Sr2TlKBr6 [R3, No. 146] by r2SCAN+rVV10 => E_form -2.19 eV atom⁻¹
Sn2TeMoS8 [P3m1] by r2SCAN+rVV10 => E_form -0.26 eV atom⁻¹
AuZnKSe2 [Cmme, No. 67] by PET-OMat-S+D3(BJ) (machine-learned potential) => E_form -0.66 eV atom⁻¹
VAlO4 [F-43m, No. 216] by DFT (r2SCAN) => E_form -2.86 eV atom⁻¹
In2LaSbTe6 [Pm, No. 6] by rVV10 => E_form -0.50 eV atom⁻¹
L12 AlTi3 [Pm-3m, No. 221] by DFT (LDA) => E_form -0.28 eV atom⁻¹ [experimental value: AlTi3 (P63/mmc): formation enthalpy = -100 kJ/mol]
ordered Hf0.5Ti1.5C [Pm, No. 6] by DFT (LDA) => E_form -0.69 eV atom⁻¹
Ga3YN4 [I-42m, No. 121] by DFT (r2SCAN) => E_form -0.80 eV atom⁻¹
PdNbSi [P-62m, No. 189] by r2SCAN+rVV10 => E_form -0.66 eV atom⁻¹
Pb3GeS3Se [Pmmm, No. 47] by optB88-vdW (remark: doubtful: it includes the strain energy of another functional's geometry) => E_form -0.56 eV atom⁻¹
ZrY2P3 [I4/mmm, No. 139] by DFT (r2SCAN) => E_form -1.74 eV atom⁻¹
PbSi5C4Ge2 [P3m1, No. 156] by DFT (PBEsol) => E_form 0.44 eV atom⁻¹